Computed values

crystal & symmetry & system & theory & result & expt. \\
\hline
Hf₂O₉Sr₃Zr & P4/mmm, no. 123 & - & DFT-r2SCAN & average electron effective mass 0.53 m0 & - \\
GeO₈Sn₃ & Pmmm, no. 47 & [001], [010] shear strain component = +0.75% & revPBE+D3 & energy relative to the unstrained structure -0.251 meV atom⁻¹; shear stress τ -0.300 GPa & - \\
beta-quartz O₂Si & - & +2% equibiaxial strain in (112̄0) & DFT-PBE & volume 14.5 Å3/atom & unstrained O2Si (P6222): volume 13.23 Å³/atom (diffraction) \\
Cr₂MoN₄W & Cm, no. 8 & -2.4% equibiaxial strain in (100) & RPBE & density of electronic states g(E) within roughly 0.2 eV on either side of the Fermi level 0.664 states/eV per atom & - \\
AlN₃Sc₂ & I4̄m2, no. 119 & - & DFT-PBEsol & E_form -1.54 eV atom⁻¹ & - \\
IrPtNi2Si4 & Pm & - & MACE-MPA-0 (machine-learned potential) & volume 13.6 Å3/atom & - \\
NiPtSi₂ & Pmc2₁, no. 26 & +3% equibiaxial strain in (100) & DFT-PBE & maximum first-shell bond length around silicon 2.772 Å; (100) out-of-plane strain -3.713 % & - \\
C₃GeSn₄ & Amm2, no. 38 & - & SCAN & density of electronic states g(E) within roughly 0.2 eV on either side of the Fermi level 0.079 states/eV per atom & - \\